Computed values

Crystal & Space group & System & experimental value & Functional & Volume [Å³/atom] \\
\hline
CoK$_2$O$_3$ & Imm2, orthorhombic & - & - & r²SCAN+U & 17.6 \\
HfO$_6$Zr$_2$ & C2/m, monoclinic & - & - & r²SCANh & 11.6 \\
B$_2$EuO$_6$Th & R-3, rhombohedral & - & - & r2SCAN meta-GGA & 13.8 \\
LiIn2F7 & Cmme & - & - & r2SCAN meta-GGA & 16.0 \\
PtRhSi & Pnma, orthorhombic & - & - & r2SCAN meta-GGA & 13.9 \\
GeNbO$_6$Y & P312, trigonal & - & - & r2SCAN meta-GGA & 12.2 \\
RbCd2Tl2 & I4/mmm & - & - & r2SCAN meta-GGA & 32.3 \\
Cl$_2$OPd$_2$ & I4$_1$/amd, tetragonal & - & - & DFT (PBE) & 20.9 \\
Au$_3$Nb & Cmcm, orthorhombic & - & - & r2SCAN meta-GGA & 17.4 \\
AuIn2 & R-3m & - & AuIn2 (Fm-3m): volume 22.91 Å³/atom (diffraction) & r2SCAN meta-GGA & 25.0 \\
Br$_6$CrFeRb$_2$ & Cc, monoclinic & - & - & r²SCAN+U+rVV10 & 29.7 \\
AsF$_{10}$NS$_2$ & P2$_1$, monoclinic & - & AsF10NS2 (Pbca): volume 15.87 Å³/atom (diffraction) & r2SCAN meta-GGA & 16.0 \\
Ga$_3$H$_3$P$_4$ & R3m, rhombohedral & - & - & r2SCAN meta-GGA & 16.9 \\
AsLuPt & P6$_3$/mmc, hexagonal & - & - & r2SCAN meta-GGA & 19.4 \\
S$_4$Sn & P-1, triclinic & - & - & r²SCAN+rVV10 & 24.7 \\
Pd$_2$PtS$_6$ & P2$_1$/c, monoclinic & no spin & - & r²SCAN+rVV10 & 19.2 \\